Calculated properties

| crystal | space group | system | functional | remark | result | expt. |
|---|---|---|---|---|---|---|
| TaMoN2 | Imm2 | - | SCAN | doubtful: it includes the strain energy of another functional's geometry | E_f -0.87 eV atom⁻¹ | - |
| ScTaMn4 | P-6m2 | - | PBEsol | - | volume 12.9 Å³ per atom | - |
| Ti6CN5 | P2/m, No. 10 | -3% uniaxial strain along [010] | r²SCAN | - | electronic DOS in a window of about ±0.4 eV centered on the Fermi energy 0.374 states/eV per atom; strain energy 13.38 meV atom⁻¹; stress along the uniaxial loading direction (positive for tension) -14.90 GPa | - |
| SiC | P63mc, No. 186 | - | GFN1-xTB (tight binding) | - | electron effective mass m* 0.58 m₀ | SiC (alpha, wurtzite, P63mc): electron mass 0.6 m_e (300 K) |
| WTe2 | - | sheet | rev-vdW-DF2 | without LO-TO splitting | maximum zone-center phonon frequency (no LO-TO splitting) 241 cm-1 | - |
| Cd7Pt3 | Im-3m, No. 229 | on the lattice of Pt3In7 | r²SCAN | - | mean nearest-neighbour (NN) spacing 2.788 angstrom; mean first-shell distance at the Cd site 2.880 angstrom | - |
| L12 Co3Ta | Pm-3m, No. 221 | - | PBE | - | minimum optical phonon frequency ω_min at the Γ point (imaginary modes negative) 164.9 cm-1 | - |
| C15 LaPt2 | Fd-3m | - | PBE | - | electronic DOS in a window of about ±0.2 eV centered on the Fermi energy 0.390 states/eV per atom | - |
| bcc Fe | Im-3m, No. 229 | +2.25% uniaxial strain along [110], other dimensions held | PBEsol | - | calculated bandgap 0.00 eV | unstrained Fe (Im-3m): band gap 0 eV (a metal, no gap) |
| MnCaSi | P4/nmm, No. 129 | - | PBE | - | calculated bandgap 0.00 eV | - |
| HfO2 | P42/nmc | +2% biaxial strain in the (001) plane, other dimensions held | HSE06@PBE | - | calculated bandgap 6.20 eV | unstrained HfO2 (P21/c): band gap 5.9 eV |
| InH3 | Pm-3m, No. 221 | - | SevenNet-l3i5 (machine-learned potential) | - | volume 14.0 Å³ per atom | - |